First-principles data

Calculations on Ag16Cu8SbO4(PO4)7 (space group P1) with r2SCAN yield a net magnetic moment μ of 0.00 Bohr magnetons per atom.

Calculations on DyMoO4Br (space group P-1) with HSE06 (remark: 4f levels left out) yield a computed Eg of 2.77 eV.

Calculations on the (100) face of SrCaAlTaO6 (space group I-4) with r2SCAN yield a surface energy σ of 1.54 J/m².

Calculations on the O self-interstitial in CsNi3FeO8 (space group R-3m) with r2SCAN+U yield a V(host + one O atom) − V(host) of 5.1 Å3, a change in total cell magnetisation on addition of one oxygen atom of 1.34 Bohr magnetons and an absolute value of the volume change upon addition of a single oxygen atom of 5.1 Å3.

With r2SCAN, we obtain for the (21-30) face of SmPd2Pb (space group P6_3/mmc) an electron work function of 3.79 eV.

Calculations on KLaMgTeO6 (space group I-4) with r2SCAN yield an energy relative to the most stable decomposition products of -6 meV atom⁻¹.

With r2SCAN+rVV10, against HSE06's band edges, we obtain for the H interstitial in BSe (boron monoselenide) (space group P6_3/mmc) (remark: relaxed again to a c axis 12% shorter than its try's) a position of the defect's donor level below E_CBM of 1.38 eV, an acceptor level position above Ev of 1.11 eV, a trap depth of the deepest defect level, relative to the nearest band edge of 1.11 eV and a formation energy of H_i⁺ at the VBM of 1.31 eV.

With r2SCAN+rVV10, we obtain for CsInB2N2 (space group C2) a net magnetic moment μ of 0.00 Bohr magnetons per atom.

Calculations on interstitial H in HgBeTe2 (space group I-42d) with r2SCAN+rVV10, against HSE06's band edges yield a position of the defect's donor level below E_CBM of 0.99 eV, an acceptor level position above Ev of 0.91 eV and a trap depth of the deepest defect level, relative to the nearest band edge of 0.91 eV.

Calculations on Al2Se3 (aluminum selenide) (space group Imm2) with HSE06 yield a volume of 25.5 Å³/atom. As measured, Al2Se3 (Cc) has a volume of 24.63 Å³/atom (diffraction).

Calculations on Ti4Co9Al3 (space group P4/mmm) with r2SCAN yield a ΔHf of -0.48 eV atom⁻¹.

With r2SCAN+rVV10, we obtain for Na3Li(C2O4)2 (space group P-1) a K0 of 38 GPa.

Calculations on Ta8CoPt7Ga8 (space group F-43m) with r2SCAN yield a ΔHf of -0.62 eV atom⁻¹.

With r2SCAN, we obtain for NiO (space group Fm-3m) a ΔHf of -1.17 eV atom⁻¹. In the lab, it shows a formation enthalpy of -239.7 kJ/mol (rocksalt, 298 K).

With r2SCAN+U, we obtain for the (001) face of Mg4VO5 (space group I4/m) (on: cation) an E_ads(CO) on a metal or metalloid ion of -1.26 eV, an E_ads(H2O) on a metal or metalloid ion of -0.68 eV and a cation-site adsorption energy of CO relative to that of H2O of -0.58 eV.

With r2SCAN+U, we obtain for YFe2O5 (space group Pbam) a computed Eg (direct) of 0.06 eV.

With r2SCAN, we obtain for Mg2CuZn3 (space group P6_3/mmc) a net magnetic moment μ of 0.00 Bohr magnetons per atom.

With r2SCAN+U, we obtain for CuVO3 (space group Imma) a crystallographic density Dx of 3.32 g/cm^3 and an energy relative to the most stable decomposition products of 112 meV atom⁻¹.

With PBEsol, we obtain for VSiAs (space group Pnma) a net magnetic moment μ of 0.00 Bohr magnetons per atom.

Calculations on Ba6Mg11F34 (space group P-1) with HSE06 yield a computed Eg (direct) of 9.04 eV.

Calculations on Sb2O3 (antimony trioxide) (space group P2_1/c) with r2SCAN yield a shear modulus of 16 GPa and a Young's modulus (Y) of 37 GPa.

Calculations on HoCuZn2O4 (space group P-3m1) with HSE06 (remark: 4f levels left out) yield a computed Eg (direct) of 3.45 eV.

With r2SCAN, we obtain for Sr5Bi2O2 (space group P4/mmm) a crystallographic density Dx of 5.66 g/cm^3 and an E_coh per atom of 4.07 eV atom⁻¹.

With r2SCAN, we obtain for Gd2W4O15 (space group P2_1/c) a K0 of 48 GPa.